First-principles data

Co$_5$Ir(010) surface (space group Cmmm), 5.3 Å film / DFT (PBEsol) / work function: 4.82 eV
fcc Pd(111) surface, 4.6 Å film / PET-OMAD-S (machine-learned potential) / surface energy: 1.58 J/m² [lab value: Pd (fcc, Fm-3m): mean surface energy 2.1 J/m²]
ordered Ba$_{0.5}$Sr$_{0.5}$Zr$_{0.5}$Ti$_{0.5}$O$_3$ (space group F$\bar{4}$3m) / MACE-MPA-0+D3(BJ) (machine-learned potential) / bulk modulus: 164 GPa
Fe (space group Fm-3m) / DFT (PBEsol) (remark: doubtful) / volume: 9.8 Å³ per atom [lab value: Fe (Im-3m): volume 11.73 Å³/atom (diffraction)]
TaS2 (space group R-3m), sheet, 1 layer / PBE+D3(BJ) / cleavage energy: 0.56 J/m²
r-BN (space group R3m), free-standing 2D crystal, 2 layers / rev-vdW-DF2 / cleavage energy: 0.38 J/m²
ordered SiAs$_{0.5}$P$_{0.5}$, free-standing 2D crystal / RPBE (remark: doubtful) / electron affinity: 3.74 eV
GaIn$_2$PAs$_2$(11$\bar{2}$0) surface (space group P3m1), 8.3 Å film / PW91 (remark: doubtful: it includes the strain energy of another functional's geometry) / surface energy: 0.50 J/m²
GeSb$_2$Se$_2$Te$_2$ (space group R3m) / rev-vdW-DF2 / volume: 28.5 Å³ per atom
ordered SrSe$_{0.5}$S$_{0.5}$ (space group P4/nmm), V$_{Sr}^{0}$ defect (next to 1 S and 5 Se), 32-atom cell, from the pure elements / PBE+D3(BJ) (remark: doubtful: it includes the strain energy of another functional's geometry) / defect formation energy: 7.23 eV
fcc Al(111) surface, 4.7 Å film / DFT (PBE) / work function: 4.17 eV [lab value: work function 4.24 eV ((111) face, clean surface)]
SnGe$_2$N$_4$ (space group Cc), Fe$_{Ge}$ defect (site 2 of 2), 12.5% Fe / hybrid DFT (HSE06) (remark: doubtful) / calculated widest gap near the Fermi level: 1.084 eV